Simulation summary

[r²SCAN shifted to the HSE06 gap] LaCeMn2Sb2O2 in P4mm, tetragonal: refractive index at 589 nm (across c) = 3.65, refractive index at 589 nm (along c) = 3.08
[r²SCAN shifted to the HSE06 gap] BaSc2(SeO3)4 in P-1, triclinic: refractive index at 589 nm (at 21° from b) = 1.78, refractive index at 589 nm (at 15° from c) = 1.87, refractive index at 589 nm (at 7° from a) = 1.91
[r²SCAN+rVV10 shifted to the HSE06 gap] K2PaI2Br4 in C2/m, monoclinic: refractive index at 589 nm (along b) = 1.79, refractive index at 589 nm (at 9° from c) = 1.79, refractive index at 589 nm (nearly perpendicular to the bc plane) = 1.84
[r²SCAN shifted to the HSE06 gap] GaAl2CrS6 in C2/c, monoclinic: refractive index at 589 nm (at 3° from a) = 2.73, refractive index at 589 nm (along b) = 2.79, refractive index at 589 nm (nearly perpendicular to the ab plane) = 2.81
[r²SCAN+rVV10 shifted to the HSE06 gap] MgS (magnesium sulphide) in P6_3/m, hexagonal: refractive index at 589 nm (across c) = 1.86, refractive index at 589 nm (along c) = 1.89 [lab value: MgS (B1, Fm-3m): refractive index 2.271 (at 589 nm); MgS (Fm-3m): refractive index 2.268 (at 589 nm, 298 K)]
[r²SCAN+U shifted to the HSE06 gap] YbFe(PO4)2 in C2/m, monoclinic: refractive index at 589 nm (at 14° from b) = 1.71, refractive index at 589 nm (at 7° from c) = 1.76, refractive index at 589 nm (at 15° from a) = 1.80
[r²SCAN shifted to the HSE06 gap] InAs3O9 in Cc: refractive index at 589 nm (along b) = 1.73, refractive index at 589 nm (perpendicular to the ab plane) = 1.75, refractive index at 589 nm (along a) = 1.76
[r²SCAN shifted to the HSE06 gap] CaRh2TeO6 in R3, rhombohedral: refractive index at 589 nm (across c) = 3.28, refractive index at 589 nm (along c) = 3.01
[r²SCAN shifted to the HSE06 gap] KMn(CN)3 in P2_1/c, monoclinic: refractive index at 589 nm (at 10° from a) = 2.32, refractive index at 589 nm (along b) = 2.35, refractive index at 589 nm (nearly perpendicular to the ab plane) = 2.63
[r²SCAN shifted to the HSE06 gap] alpha-quartz germanium oxide in P3_121, trigonal: refractive index at 589 nm (across c) = 1.69, refractive index at 589 nm (along c) = 1.71 [lab value: refractive index 1.697 (quartz type, single crystal, at 589 nm, in the basal plane), refractive index 1.735 (at 589 nm, along c, polarizing microscope)]
[r²SCAN+rVV10 shifted to the HSE06 gap] C16H17CuNO4S in P-1, triclinic: refractive index at 589 nm (at 51° from a) = 1.66, refractive index at 589 nm (at 39° from a) = 1.76, refractive index at 589 nm (at 42° from b) = 1.84
[r²SCAN shifted to the HSE06 gap] Ca2SnMoO6 in P2_1/c, monoclinic: refractive index at 589 nm (at 6° from c) = 1.64, refractive index at 589 nm (nearly perpendicular to the bc plane) = 2.23, refractive index at 589 nm (along b) = 2.64
[r²SCAN+U shifted to the HSE06 gap] CaWSbO6 in C2/c, monoclinic: refractive index at 589 nm (at 8° from c) = 2.00, refractive index at 589 nm (nearly perpendicular to the bc plane) = 2.22, refractive index at 589 nm (along b) = 2.85
[r²SCAN shifted to the HSE06 gap + SOC] Fr2ZnGe in Cmcm, orthorhombic: refractive index at 589 nm (along a) = 3.13, refractive index at 589 nm (along b) = 3.88, refractive index at 589 nm (along c) = 3.85
[r²SCAN+rVV10 shifted to the HSE06 gap] Tl2HgTcCl8 in P-1, triclinic: refractive index at 589 nm (at 43° from a) = 2.07, refractive index at 589 nm (at 24° from c) = 2.10, refractive index at 589 nm (at 33° from b) = 2.20
[r²SCAN shifted to the HSE06 gap] Ba5PuN4H2 in Amm2, orthorhombic: refractive index at 589 nm (along a) = 2.89, refractive index at 589 nm (along b) = 2.65, refractive index at 589 nm (along c) = 2.76
[r²SCAN shifted to the HSE06 gap] Ca6InN5 in P6_3/mcm, hexagonal: refractive index at 589 nm (across c) = 2.66, refractive index at 589 nm (along c) = 2.47
[r²SCAN+rVV10 shifted to the HSE06 gap] NaPb2SbBr8 in P2/m, monoclinic: refractive index at 589 nm (along b) = 2.37, refractive index at 589 nm (nearly perpendicular to the ab plane) = 2.43, refractive index at 589 nm (at 7° from a) = 2.44
[r²SCAN+rVV10 shifted to the HSE06 gap] BaLaNiS3 in Cmcm: refractive index at 589 nm (along a) = 2.52, refractive index at 589 nm (along b) = 2.43, refractive index at 589 nm (along c) = 2.62
[r²SCAN shifted to the HSE06 gap + SOC] CsRbAgBi in P2_1/m, monoclinic: refractive index at 589 nm (at 35° from a) = 3.07, refractive index at 589 nm (along b) = 3.96, refractive index at 589 nm (at 51° from c) = 4.54
[r²SCAN+U shifted to the HSE06 gap] FeSO4 (ferrous sulphate) in Pnma, orthorhombic: refractive index at 589 nm (along a) = 1.71, refractive index at 589 nm (along b) = 1.72, refractive index at 589 nm (along c) = 1.72
[r²SCAN+rVV10 shifted to the HSE06 gap] Cs3RbCu2P2 in Pm, monoclinic: refractive index at 589 nm (at 27° from a) = 2.55, refractive index at 589 nm (at 48° from c) = 2.95, refractive index at 589 nm (along b) = 3.32
[r²SCAN shifted to the HSE06 gap] Na2USiO6 in P4_2/m, tetragonal: refractive index at 589 nm (across c) = 1.82, refractive index at 589 nm (along c) = 1.75
[r²SCAN+rVV10 shifted to the HSE06 gap] Rb2CuAuBr2Cl4 in I4/mmm: refractive index at 589 nm (across c) = 0.78, refractive index at 589 nm (along c) = 2.65